Simulation summary

| Crystal | Symmetry | Case | measured | Method | Result |
|---|---|---|---|---|---|
| Li2CuNbS4 | P-42m | - | - | r²SCAN with independent particles and HSE06's gap | independent-particle electronic dielectric constant 4.44; Abbe number (ν_d) 12.3; spread in the absorption edge across light polarizations 0.26 eV; maximum theoretical power conversion efficiency (PCE) of a solar absorber layer 500 nm thick 1.6 %; α(589 nm) 0.00 per μm |
| monoclinic SnWO4 | C2/c | - | - | r²SCAN+rVV10 with independent particles and HSE06's gap | independent-particle electronic dielectric constant 5.48; Abbe number (ν_d) 11.2; spread in the absorption edge across light polarizations 0.41 eV; maximum theoretical power conversion efficiency (PCE) of a solar absorber layer 500 nm thick 2.5 %; α(589 nm) 0.00 per μm |
| rhombohedral Li2CaTeI2 | R3m | - | - | r²SCAN+rVV10 with independent particles and HSE06's gap | independent-particle electronic dielectric constant 4.08; Abbe number (ν_d) 16.9; spread in the absorption edge across light polarizations 0.00 eV; α(589 nm) 0.00 per μm |
| hexagonal ZnTe | P63mc | - | ZnTe (zincblende, F-43m): electronic permittivity = 7.3 | r²SCAN+rVV10 with independent particles and r²SCAN+rVV10's gap | independent-particle electronic dielectric constant 7.94; spread in the absorption edge across light polarizations 0.11 eV |
| tetragonal Ca(SCN)2 | P-421m | gap: HSE06, wavelength: 546, thickness: 500 | - | r²SCAN with independent particles and HSE06's gap | independent-particle electronic dielectric constant 3.88 |
| monoclinic Ba3CaMoO7 | P21/m | - | - | r²SCAN with independent particles and HSE06's gap | independent-particle electronic dielectric constant 4.43; Abbe number (ν_d) 17.0; spread in the absorption edge across light polarizations 0.05 eV; maximum theoretical power conversion efficiency (PCE) of a solar absorber layer 500 nm thick 1.9 %; α(589 nm) 0.00 per μm |
| Y4CdBr12 | C2/m | - | - | r²SCAN+rVV10 with independent particles and HSE06's gap | independent-particle electronic dielectric constant 3.93; spread in the absorption edge across light polarizations 2.22 eV; maximum theoretical power conversion efficiency (PCE) of a solar absorber layer 500 nm thick 18.6 %; α(589 nm) 8.55 per μm |
| CuCdAsSe4 | I-4 | - | - | r²SCAN+rVV10 with independent particles and HSE06's gap | independent-particle electronic dielectric constant 10.41; spread in the absorption edge across light polarizations 0.02 eV; α(589 nm) 37.04 per μm |
| rhombohedral InGaTe2 | R3m | - | - | an independent-particle absorption spectrum (r²SCAN, shifted to HSE06's gap) | independent-particle electronic dielectric constant 10.53; spread in the absorption edge across light polarizations 0.90 eV; computed offset of the absorption edge above E_g 0.38 eV |
| hexagonal InTe | P63/mmc | - | - | r²SCAN+rVV10 with independent particles and HSE06's gap | independent-particle electronic dielectric constant 9.20; spread in the absorption edge across light polarizations 1.14 eV; maximum theoretical power conversion efficiency (PCE) of a solar absorber layer 500 nm thick 22.7 %; α(589 nm) 2.78 per μm |
| cubic K2SiH6 | - | - | - | r²SCAN with independent particles and r²SCAN's gap | independent-particle electronic dielectric constant 2.98; spread in the absorption edge across light polarizations 0.00 eV |
| YCuSe2 | P3m1 | - | - | an independent-particle absorption spectrum (r²SCAN+rVV10, shifted to HSE06's gap) | independent-particle electronic dielectric constant 7.87; IPA birefringence Δn(0) in the static limit 0.007; n(0) (IPA) 2.80; spread in the absorption edge across light polarizations 0.19 eV; computed offset of the absorption edge above E_g 0.59 eV |
| monoclinic TcSO6F | P21/c | - | - | r²SCAN+rVV10 with independent particles and HSE06's gap | independent-particle electronic dielectric constant 3.73; Abbe number (ν_d) 20.0; spread in the absorption edge across light polarizations 0.07 eV; α(589 nm) 0.00 per μm |
| 3R-InSe | - | gap: HSE06, wavelength: 589, thickness: 500 | electronic permittivity = 7 (layered, along c, reflectivity) | r²SCAN+rVV10 with independent particles and HSE06's gap | independent-particle electronic dielectric constant 7.58 |
| cubic Ca3AsCl3 | Pm-3m | - | - | r²SCAN with independent particles and HSE06's gap | independent-particle electronic dielectric constant 4.10; Abbe number (ν_d) 7.6; spread in the absorption edge across light polarizations 0.00 eV; maximum theoretical power conversion efficiency (PCE) of a solar absorber layer 500 nm thick 7.6 %; α(589 nm) 0.00 per μm |
| monoclinic Br2ClF | P21/m | - | - | r²SCAN+rVV10 with independent particles and HSE06's gap | independent-particle electronic dielectric constant 4.30; Abbe number (ν_d) 12.1; spread in the absorption edge across light polarizations 0.43 eV; maximum theoretical power conversion efficiency (PCE) of a solar absorber layer 500 nm thick 1.5 %; α(589 nm) 0.00 per μm |
| alpha-GeSe | Pnma | - | - | r²SCAN+rVV10 with independent particles and r²SCAN+rVV10's gap | independent-particle electronic dielectric constant 13.45; spread in the absorption edge across light polarizations 0.34 eV |
| hexagonal Mg2ZnBN3 | P63/mmc | - | - | r²SCAN+rVV10 with independent particles and HSE06's gap | independent-particle electronic dielectric constant 4.12; spread in the absorption edge across light polarizations 2.64 eV; maximum theoretical power conversion efficiency (PCE) of a solar absorber layer 500 nm thick 19.4 %; α(589 nm) 0.35 per μm |
| orthorhombic KLi2As | Pmmn | gap: HSE06, wavelength: 589, thickness: 500 | - | PBE with independent particles and HSE06's gap | independent-particle electronic dielectric constant 6.25 |
| rhombohedral Na4BaAs2 | R-3m | - | - | r²SCAN+rVV10 with independent particles and r²SCAN+rVV10's gap | independent-particle electronic dielectric constant 7.98; spread in the absorption edge across light polarizations 0.04 eV |
| monoclinic NaAuH3 | C2/m | - | - | an independent-particle absorption spectrum (r²SCAN, shifted to HSE06's gap) | independent-particle electronic dielectric constant 18.45; IPA birefringence Δn(0) in the static limit 2.211; n(0) (IPA) 4.30; spread in the absorption edge across light polarizations 0.87 eV; computed offset of the absorption edge above E_g 0.12 eV |
| Na5MgSnSb | P-6m2 | - | - | r²SCAN+rVV10 with independent particles and r²SCAN+rVV10's gap | independent-particle electronic dielectric constant 11.83; spread in the absorption edge across light polarizations 0.63 eV |
| rhombohedral KInBr2 | R-3m | - | - | r²SCAN+rVV10 with independent particles and HSE06's gap | independent-particle electronic dielectric constant 3.80; Abbe number (ν_d) 14.9; spread in the absorption edge across light polarizations 0.54 eV; maximum theoretical power conversion efficiency (PCE) of a solar absorber layer 500 nm thick 1.0 %; α(589 nm) 0.00 per μm |
| monoclinic KMgSiP2 | C2/m | - | - | r²SCAN+rVV10 with independent particles and r²SCAN+rVV10's gap | independent-particle electronic dielectric constant 8.00; spread in the absorption edge across light polarizations 0.73 eV |
| trigonal CdSb2O6 | P-31m | - | - | an independent-particle absorption spectrum (r²SCAN, shifted to HSE06's gap) | independent-particle electronic dielectric constant 3.63; IPA birefringence Δn(0) in the static limit 0.062; n(0) (IPA) 1.90; Abbe number (ν_d) 34.7; spread in the absorption edge across light polarizations 0.32 eV; computed offset of the absorption edge above E_g 0.34 eV |
| orthorhombic Li4Ta2O5 | Pmma | - | - | r²SCAN+rVV10 with independent particles and HSE06's gap | independent-particle electronic dielectric constant 5.76; spread in the absorption edge across light polarizations 0.30 eV; maximum theoretical power conversion efficiency (PCE) of a solar absorber layer 500 nm thick 26.1 %; α(589 nm) 3.66 per μm |
| orthorhombic Cs2BeGeSe4 | Fddd | - | - | r²SCAN+rVV10 with independent particles and HSE06's gap | independent-particle electronic dielectric constant 4.39; Abbe number (ν_d) 16.2; spread in the absorption edge across light polarizations 0.08 eV; maximum theoretical power conversion efficiency (PCE) of a solar absorber layer 500 nm thick 2.6 %; α(589 nm) 0.00 per μm |
| tetragonal LaCdSbO | P4/nmm | - | - | r²SCAN with independent particles and r²SCAN's gap | independent-particle electronic dielectric constant 11.13; spread in the absorption edge across light polarizations 0.28 eV |
| orthorhombic BSeF | Amm2 | - | - | r²SCAN+rVV10 with independent particles and HSE06's gap | independent-particle electronic dielectric constant 3.81; spread in the absorption edge across light polarizations 2.03 eV; maximum theoretical power conversion efficiency (PCE) of a solar absorber layer 500 nm thick 1.5 %; α(589 nm) 0.00 per μm |
| hexagonal InGaO3 | P63/mmc | - | - | r²SCAN with independent particles and HSE06's gap | independent-particle electronic dielectric constant 3.76; Abbe number (ν_d) 29.6; spread in the absorption edge across light polarizations 0.59 eV; α(589 nm) 0.00 per μm |
| tetragonal Na2CaTeBr2 | I4/mmm | - | - | r²SCAN+rVV10 with independent particles and HSE06's gap | independent-particle electronic dielectric constant 3.83; Abbe number (ν_d) 14.5; spread in the absorption edge across light polarizations 1.18 eV; maximum theoretical power conversion efficiency (PCE) of a solar absorber layer 500 nm thick 2.8 %; α(589 nm) 0.00 per μm |
| hexagonal B2S3 | P63/m | - | - | r²SCAN+rVV10 with independent particles and HSE06's gap | independent-particle electronic dielectric constant 4.81; Abbe number (ν_d) 9.1; spread in the absorption edge across light polarizations 0.22 eV; maximum theoretical power conversion efficiency (PCE) of a solar absorber layer 500 nm thick 4.2 %; α(589 nm) 0.00 per μm |